{"compound": "BaPb3F8", "space_group": "Pm", "method": "PBE0", "volume [A^3/atom]": 17.0}
{"compound": "GdPdAl3", "space_group": "I4mm", "method": "DFT (r2SCAN)", "volume [A^3/atom]": 19.2}
{"compound": "PbO", "space_group": "P-1", "method": "r2SCAN+rVV10", "volume [A^3/atom]": 21.3, "measured": "PbO (P4/nmm): volume 19.64 Å³/atom (2 K, diffraction)"}
{"compound": "Lu4O4NCl", "space_group": "P-3m1", "method": "DFT-PBE", "volume [A^3/atom]": 15.1}
{"compound": "MnZnGa", "space_group": "I4mm", "method": "DFT (r2SCAN)", "volume [A^3/atom]": 14.6}
{"compound": "ZrNTe", "space_group": "P4/nmm", "method": "r2SCAN+rVV10", "volume [A^3/atom]": 21.9}
{"compound": "Cu2GaAlSe4", "space_group": "I-4", "method": "r2SCANh", "volume [A^3/atom]": 21.7}
{"compound": "ZnSn2Cl6", "space_group": "C2", "method": "r2SCAN+rVV10", "volume [A^3/atom]": 27.2}
{"compound": "Tl3Fe2Br2Cl7", "space_group": "C2/m", "method": "r2SCAN+U+rVV10", "volume [A^3/atom]": 25.4}
{"compound": "ZnGaCrO4", "space_group": "Imma", "method": "r2SCAN+U", "volume [A^3/atom]": 10.3}
{"compound": "MnCoAl2", "space_group": "P4/mmm", "method": "DFT (r2SCAN)", "volume [A^3/atom]": 12.4}
{"compound": "IrB", "space_group": "Pm-3m", "method": "DFT-PBE", "volume [A^3/atom]": 10.2}
{"compound": "KOsCl6", "space_group": "C2/m", "method": "DFT (r2SCAN)", "volume [A^3/atom]": 29.5}
{"compound": "PmLuO3", "space_group": "Cm", "method": "DFT (r2SCAN)", "volume [A^3/atom]": 14.2}
{"compound": "MgPo", "space_group": "F-43m", "method": "DFT (r2SCAN)", "volume [A^3/atom]": 36.9}
{"compound": "GdRh3C", "space_group": "Pm-3m", "method": "DFT (r2SCAN)", "volume [A^3/atom]": 14.5}
{"compound": "K2CoO3", "space_group": "Cmce", "method": "hybrid DFT (HSE06)", "volume [A^3/atom]": 17.3}
{"compound": "K2Pt2Zn", "space_group": "Ibam", "method": "DFT-PBE", "volume [A^3/atom]": 29.9}
{"compound": "LaYbSb", "space_group": "I4/mmm", "method": "r2SCAN+rVV10", "volume [A^3/atom]": 30.9}
{"compound": "NiFeVO4", "space_group": "Pnma", "method": "r2SCAN+U", "volume [A^3/atom]": 10.6}
{"compound": "Mg3SiTe", "space_group": "R3c", "method": "DFT-PBE", "volume [A^3/atom]": 25.5}
{"compound": "TlAsTeO6", "space_group": "P312", "method": "DFT (r2SCAN)", "volume [A^3/atom]": 15.5}
{"compound": "β-BaZrF6", "method": "hybrid DFT (HSE06)", "volume [A^3/atom]": 15.2, "measured": "volume 15.02 Å³/atom (293 K, diffraction)"}
{"compound": "vacancy-ordered double perovskite K2TiCl6", "space_group": "Fm-3m", "method": "r2SCAN+rVV10", "volume [A^3/atom]": 25.2, "measured": "volume 26.08 Å³/atom (diffraction)"}